Simulation summary

* Co₂₈Al₁₄Si₂₈S [P3], no spin: r2SCAN theoretical density 5.56 g/cm3, cohesive energy (E_coh) 4.86 eV atom⁻¹, total density of states (TDOS) at EF 0.203 per eV per atom
* HfNiGe [Pnma], temperature: 300: scattering in proportion to the density of states in r2SCAN with spin-orbit coupling thermoelectric power of the undoped compound at room temperature, with relaxation time inversely proportional to the density of states 15 μV/K
* Pt3Bi2S2 [I213], (310) surface: r2SCAN specific surface energy 0.70 J m-2
* V₅SiC₂ [Cmcm]: r2SCAN theoretical density 5.69 g/cm3, signed distance to the hull of all other phases (positive above) 29 meV per atom, cohesive energy (E_coh) 6.00 eV atom⁻¹, total density of states (TDOS) at EF 0.45 per eV per atom
* Zn₈Sc₁₅SbO₃₂ [R3̄m]: HSE06 magnetization M 0.00 μB/atom
* NiAs-type chromium monoantimonide: r2SCAN degree of elongation of the equilibrium particle shape 1, flatness of the Wulff construction 1.13, relative area of the most exposed facet family in the Wulff construction 54 %, average surface energy of the equilibrium crystal shape 1.039 J m-2, formation energy E_f of 5 nm NPs 0.024 eV atom⁻¹, Wulff crystal sphericity 0.95
* cobalt dititanate [Cmcm], neutral oxygen vacancy (V_O), O-rich: r2SCAN+U defect formation energy 5.65 eV
* Cs₂CdSnO₄ [I4̄]: r2SCAN+rVV10 shear modulus G 16 GPa, Young modulus 43 GPa
* PbSb2O6-type calcium metaantimonate, neutral oxygen vacancy (V_O): r2SCAN net magnetic moment of the vacancy supercell relative to the pristine supercell 0.00 μ_B
* Bi₃Te₄ [P3̄m1]: optB86b-vdW theoretical density 7.78 g/cm3, signed distance to the hull of all other phases (positive above) -1 meV per atom, total density of states (TDOS) at EF 0.01 per eV per atom
* Ca₃C₃Cl₂ [Cmcm]: r2SCAN calculated band gap 1.54 eV
* HfSi2O6 [Ibam]: r2SCAN shear modulus G 14 GPa, Young modulus 36 GPa
* BaNpO₃ [Pm3̄m]: r2SCAN+rVV10 average volume per atom 17.2 Å³/atom
* UMoC₂ [Pnma], (111) surface: PBEsol electron work function 3.58 eV
* Sr₂Hf₇O₁₆ [R3̄], (112̄3) surface: r2SCAN electron affinity Eea calculated with a semilocal XC functional 1.70 eV, E_vac − E_VBM (semilocal DFT) 6.72 eV
* LiCo₂Ni₅ [P4/mmm]: r2SCAN theoretical density 8.20 g/cm3, signed distance to the hull of all other phases (positive above) 42 meV per atom, cohesive energy (E_coh) 4.26 eV atom⁻¹, total density of states (TDOS) at EF 0.66 per eV per atom
* Hf₃Co₈Cu [R3m], (112̄6) surface: r2SCAN specific surface energy 2.45 J m-2
* lanthanum copper oxyselenide [P4/nmm]: HSE06 calculated band gap 2.71 eV; vs experiment: band gap = 2.8 eV (powder, diffuse reflectance absorption edge)
* HfTi₄N₄ [I4/m], (001) surface: RPBE RPBE molecular adsorption energy of CO -2.33 eV
* AgScSe₂ [P2₁2₁2₁]: r2SCAN+rVV10 average volume per atom 21.9 Å³/atom
* tri-α-PbO2-type zinc tantalate: HSE06 calculated minimum vertical gap between the valence and conduction bands 4.73 eV; vs experiment: band gap = 4.36 eV
* lithium tetrathiophosphate [Pmn2₁], (110) surface: r2SCAN specific surface energy 0.25 J m-2
* Zr₃ZnO [Cmcm]: LDA bulk modulus B0 154 GPa
* Na₂Pb₃Br₈ [R3̄m], (202̄5) surface: r2SCAN+rVV10 ionization potential (IP) 6.36 eV
* rhombohedral diarsenic tritelluride: r2SCAN+D4 average volume per atom 28.5 Å³/atom; vs experiment: As2Te3 (C2/m): volume = 28.47 Å³/atom (diffraction)
* Ti₃V₃Ge₅ [C2/m], (100) surface: the study of adsorption in HSE06 (starting from r2SCAN's structures) E_ads of OH (HSE06) -1.817 eV
* LiZrCu₄ [F4̄3m], (111) surface: r2SCAN specific surface energy 1.52 J m-2
* Cu2AlBSe4 [I-4]: HSE06 calculated minimum vertical gap between the valence and conduction bands 2.64 eV
* hexagonal Sc₃In [P6₃/mmc]: r2SCAN magnetization M 0.47 μB/atom; vs experiment: saturation moment per atom = 0.0413 μB
* K2TeOF4 [Cmcm], (010) surface: r2SCAN+rVV10 specific surface energy 0.18 J m-2
* olivine-type Mn₂GeSe₄: r2SCAN+rVV10 average volume per atom 23.0 Å³/atom; vs experiment: volume = 23.35 Å³/atom (diffraction)
* CaCu5-type LaCu5 [P6/mmm], (0001) surface, slab: large: r2SCAN *H₂O adsorption energy ΔE from r2SCAN -0.81 eV, *NH₃ adsorption energy ΔE from r2SCAN -0.85 eV, adsorption energy of H₂O relative to that of NH₃ at the r²SCAN level 0.037 eV